Simulation summary

| Compound | Symmetry | System | Theory | Remark | Result | expt. |
|---|---|---|---|---|---|---|
| Na5In3O4 | C2/m | - | GGA-PBE | - | density of states within about 0.4 eV of the Fermi level 0.236 states/eV per atom | - |
| infinite-layer FeCaO2 | P4/mmm | fixed CaCuO2 cell | RPBE | - | calculated band gap 0.00 eV | - |
| ordered Hf0.4Zr0.6O2 | I4/mmm | - | GGA-PBE | - | formation energy -3.42 eV/atom | - |
| GeBi2Ga2Te7 | P-3m1 | - | DFT-LDA | - | volume 28.6 Å³/atom | - |
| VNb2Mo3S12 | - | nanosheet | GGA-PBE | - | work function 6.01 eV | - |
| SnAg3 | Pm-3m | - | PET-MAD-S 1.6 (machine-learned potential) | - | volume 19.0 Å³/atom | SnAg3 (Pmmn): volume 18.49 Å³/atom (diffraction) |
| InCuCs2Br6 | I4/mmm | +1.5% (110) biaxial strain, out-of-plane dimension fixed | GGA-PBE | - | energy relative to the unstrained cell 1.217 meV/atom; mean in-plane stress, positive in tension 0.420 GPa | - |
| W2Ta | Fmmm | +1.5% (001) biaxial strain | SevenNet-0 (machine-learned potential) | - | lowest optical phonon at the zone centre (negative if imaginary) 62.18 cm⁻¹ | - |
| ordered GaP0.875Sb0.125 | Cm | fixed In8P7Sb cell | GGA-PBE | - | mean distance to the nearest neighbour 2.569 Å; mean distance from the Ga site to its 4 nearest neighbours 2.618 Å | - |
| TaGaCd2P4 | Pmm2 | fixed Cd2GaTaAs4 cell | GGA-PBEsol | - | mean distance to the nearest neighbour 2.456 Å; mean distance from the P site to its 4 nearest neighbours 2.555 Å | - |
| NbGaS2Se2 | P3m1 | - | PBE+D3(BJ) | - | density of states within about 0.2 eV of the Fermi level 0.788 states/eV per atom | - |
| AlB3N3P | Cm | +2% (001) biaxial strain | HSE06@PBE | - | calculated band gap 1.87 eV | - |
| ordered Hf0.4Ti0.6N | Immm | - | r²SCAN | - | longest distance from Hf to its first shell of neighbours 2.249 Å | - |
| anhydrous calcium sulfate | F-43m | at p = 3 GPa | GGA-PBEsol | - | mean electron effective mass 0.71 m_e | - |
| VCdN2 | R-3m | fixed MnVN2 cell | GGA-PBEsol | doubtful | density of states within about 0.2 eV of the Fermi level 0.292 states/eV per atom; spin polarisation near the Fermi level 56.67 % | - |
| wurtzite aluminium antimonide | P63mc | - | DFT-LDA | - | volume 28.4 Å³/atom | AlSb (F-43m): volume 28.86 Å³/atom (diffraction) |